Simulation summary

Task: estimate the MACE-MPA-0 (machine-learned potential) result for As1 N2 P1 Ti4 (P6̄m2, No. 187).
Answer: heat of formation -1.37 eV/atom

Task: estimate the optB86b-vdW result for In1 Mg1 Pd1 Sn1 (P3m1, No. 156).
Answer: heat of formation -0.34 eV/atom

Task: estimate the TPSS result for Al1 Cu1 Ga1 (P4/nmm, No. 129).
Answer: heat of formation -0.09 eV/atom

Task: estimate the r2SCAN result for F6 Mo1 Na1 Tl2 (Fm3̄m, No. 225).
Answer: heat of formation -2.48 eV/atom

Task: estimate the MS-PBEl result for Gd1 N1 Sn1 (P4/nmm, No. 129) (remark: doubtful: it includes the strain energy of another functional's geometry).
Answer: heat of formation -0.69 eV/atom

Task: estimate the SCAN result for Al3Ga3P4As2 (P3m1) (remark: doubtful: it includes the strain energy of another functional's geometry).
Answer: heat of formation -0.56 eV/atom

Q: What does HSE06 give for Al2 Co1 Fe1 Mn2 (I4/mmm, No. 139)?
A: The heat of formation is -0.13 eV/atom.

Q: What does r2SCAN+SOC give for V2Al3 (C2/m)?
A: The heat of formation is -0.28 eV/atom.

Q: What does HSE06 give for Al2 Cu1 Ni1 (Fm3̄m, No. 225)?
A: The heat of formation is -0.49 eV/atom.

Task: estimate the SevenNet-0 (machine-learned potential) result for SrNi2B2N (I4/mmm).
Answer: heat of formation -0.58 eV/atom

Q: What does PET-OMat-S+D3(BJ) (machine-learned potential) give for In1 S3 Y1 (Cmc2₁, No. 36)?
A: The heat of formation is -1.42 eV/atom.

Q: What does RPA@r2SCAN give for LiNbOsSi (F-43m)?
A: The heat of formation is -0.46 eV/atom.

Q: What does MACE-MPA-0 (machine-learned potential) give for bromellite (beryllium monoxide)?
A: The heat of formation is -2.88 eV/atom.
Measurements on BeO (P63mc) find a formation enthalpy of -609.4 kJ/mol (298 K, Kubaschewski thermochemical tables).

Q: What does MS-PBEl give for ordered YHf₀.₇₅Zr₀.₂₅As (C2/m, No. 12) (remark: doubtful: it includes the strain energy of another functional's geometry)?
A: The heat of formation is -1.00 eV/atom.

Task: estimate the r2SCAN+D3(BJ)-ATM result for Y3Ir2Au (P4/mmm).
Answer: heat of formation -0.92 eV/atom

Q: What does HSE06 give for Ba2 Co2 F2 O1 Se2 (I4/mmm, No. 139)?
A: The heat of formation is -2.32 eV/atom.

Q: What does LDA give for Co4HfTaSi4 (Cmmm)?
A: The heat of formation is -0.73 eV/atom.

Q: What does r2SCAN give for MgHg4STe4 (Imm2)?
A: The heat of formation is -0.41 eV/atom.

Task: estimate the PBEsol result for Au2 Ca1 P4 (I4/mmm, No. 139).
Answer: heat of formation -0.23 eV/atom

Q: What does r2SCAN give for In5B2Sb3As4 (R3m)?
A: The heat of formation is 0.07 eV/atom.

Q: What does r2SCAN give for Ca2 Se3 Sr1 (P3̄m1, No. 164)?
A: The heat of formation is -2.33 eV/atom.

Q: What does r2SCAN+D3(BJ)-ATM give for ordered Cd₀.₇₅Zn₀.₂₅Se₀.₂₅Te₀.₇₅ (R3m, No. 160)?
A: The heat of formation is -0.58 eV/atom.

Task: estimate the r2SCAN-L result for ordered Sn₀.₂₅Si₁.₂₅Ge₀.₅C (P3m1, No. 156).
Answer: heat of formation 0.32 eV/atom

Q: What does r2SCAN+rVV10 give for Ca4I5Cl3 (Cm)?
A: The heat of formation is -2.35 eV/atom.